When AlN (P63mc) is measured, the band gap is 6.2 eV (wurtzite, 300 K, direct). According to PW91, AlN has a calculated E_gap of 4.06 eV.

When CaF2 (Fm-3m) is measured, the band gap is 12.0 eV. At the HSE06@PBE level, CaF₂ (space group Fm3̄m, #225) shows a calculated E_gap of 9.83 eV.

At the PBE level, Pb₃CdRh₂ (space group Fmm2, #42) shows a calculated E_gap of 0.00 eV.

At the PBE level, NbHf₂CN₂ (space group I4mm, #107) shows a calculated E_gap of 0.00 eV.